First-principles data

- Ca2ScAsO6 (space group Fm-3m): MS-PBEl computed smallest direct gap 3.908 eV
- Sr2AuO2I (space group R-3m): DFT-r2SCAN volume 25 Å³/atom
- HfTi2Se6 (space group C2/m), -2.4% biaxial strain in the (001) plane, other dimensions held: PBEsol+DMFT computed band gap 0.0 eV
- monoclinic OsRb₄O₄ (space group #12): mBEEF (remark: doubtful) electron effective mass 4.30 m_e
- tetragonal Cd₃BeS₄ (space group #121): AM05 electron effective mass 0.18 m_e
- tetragonal CdLi₂SiSe₄ (space group #121): SevenNet-0 (machine-learned potential) lowest optical phonon at the zone centre (negative if imaginary) 54.33 cm⁻¹
- monoclinic Mo₃Ti₄ (space group #8), +2% biaxial strain in the (010) plane: DFT-r2SCAN lattice constant a 10.24 Å, lattice constant b 3.125 Å, lattice constant c 7.333 Å, density 6.870 g/cm³, mean distance to the nearest neighbour 2.664 Å, shortest distance from Mo to its first shell of neighbours 2.591 Å
- cubic BaSiCl₆ (space group #225): DFT-PBEsol (remark: doubtful) hole mass (harmonic mean over directions) 2.805 m_e
- C31H19N3 (space group Cc), -1% biaxial strain in the (001) plane: CAM-B3LYP computed smallest direct gap 6.003 eV
- orthorhombic ordered MnAl₁.₅Ga₁.₅ (space group #21), +2.4% biaxial strain in the (001) plane, other dimensions held: DFT-HSE06 computed band gap 0.0 eV
- triclinic GaYI₂Cl₂ (space group #2), -2% biaxial strain in the (001) plane: DFT-HSE06 (remark: doubtful) electron effective mass 1.16 m_e
- Ag7Ni2 (space group I4/mmm): DFT-PBEsol (remark: doubtful) density of states within about 0.2 eV of the Fermi level 0.568 states/eV per atom
- triclinic Zn₂CuP₂O₈ (space group #2), -3.6% biaxial strain in the (100) plane: PBEsol+DMFT largest lasting moment of a d shell in the paramagnet 0.877 μB, largest instantaneous moment of a d shell 0.944 μB
- cubic AlTi₃ (space group #223): PBEsol+DMFT largest lasting moment of a d shell in the paramagnet 0.279 μB, largest instantaneous moment of a d shell 1.677 μB, mass enhancement of the quasiparticles 1.297
- monoclinic MnS₆F₂ (space group #12), -1.2% biaxial strain in the (010) plane: rev-vdW-DF2 computed band gap 0.9 eV
- monoclinic CuAuK₂Te₂ (space group #12): PET-OMat-S (machine-learned potential) formation energy -0.6 eV/atom
- trigonal Ni₄PtRh₅ (space group #156), -2.4% uniaxial strain along [0001]: HSE12 (remark: doubtful: the cells may be in different spin or electronic states, so their differences needn't come from the stated change) magnetic moment 1.0 μB/atom
- cubic AlCoMn₂ (space group #216), -1.5% biaxial strain in the (110) plane: PBEsol+SOC magnetic moment 1.8 μB/atom [experimental value: AlCoMn2 (F-43m): net moment 0.482 μB/atom (on a polycrystal)]
- hexagonal AlZn₂Pt (space group #194): optB86b-vdW volume 16 Å³/atom
- tetragonal AgAu₃ (space group #139): DFT (LDA) density of states within about 0.2 eV of the Fermi level 0.267 states/eV per atom, mean Fermi velocity 12.37 10⁵ m/s
- orthorhombic ZnAu₃La₄ (space group #25): DFT-PBEsol (remark: without LO-TO splitting) highest zone-center phonon 141 cm-1
- triclinic Ni₈Pt₂FeMn₅ (space group #2), -1% biaxial strain in the (001) plane: DFT-PBEsol lattice constant a 4.331 Å, lattice constant b 6.674 Å, lattice constant c 6.809 Å, density 10.67 g/cm³, mean distance to the nearest neighbour 2.468 Å, shortest distance from Ni to its first shell of neighbours 2.451 Å
- Ti6C (space group P-31m): HISS elastic constant C33 325.7 GPa, elastic constant C44 99.39 GPa, Poisson's ratio (Hill average) 0.222, longitudinal speed of sound in a polycrystal 8.013 km/s, transverse speed of sound in a polycrystal 4.792 km/s, elastic Debye temperature 633.3 K
- cubic AlCu₂Ti (space group #225): r²SCAN+SOC density of states within about 0.2 eV of the Fermi level 0.391 states/eV per atom
- rhombohedral Zr₂Hf₃C₄N (space group #160): AM05 (remark: doubtful: it includes the strain energy of another functional's geometry) formation energy -1.2 eV/atom
- orthorhombic C₂H₆Br₅SeTa (space group #36), +0.8% biaxial strain in the (100) plane: rVV10 volume 20 Å³/atom
- hexagonal AlLaSiO (space group #186), at 7.5 GPa: mTASK electron effective mass 0.28 m_e
- C8H6Se2 (space group P21/c), at 2 GPa: HSE06+D3 computed smallest direct gap 3.294 eV, hole mass (harmonic mean over directions) 1.900 m_e
- BaPtO3 (space group P63/mmc): DD-r²SCANH computed smallest direct gap 4.544 eV
- cubic RhV₄Nb (space group #216), -1.5% uniaxial strain along [001]: DFT (LDA) computed band gap 0.0 eV
- RbSc2TlSe4 (space group P-6m2): DFT (LDA) (remark: doubtful: it includes the strain energy of another functional's geometry) formation energy -1.4 eV/atom
- trigonal NbSnTiS₆ (space group #163): r²SCAN+rVV10 formation energy -1.1 eV/atom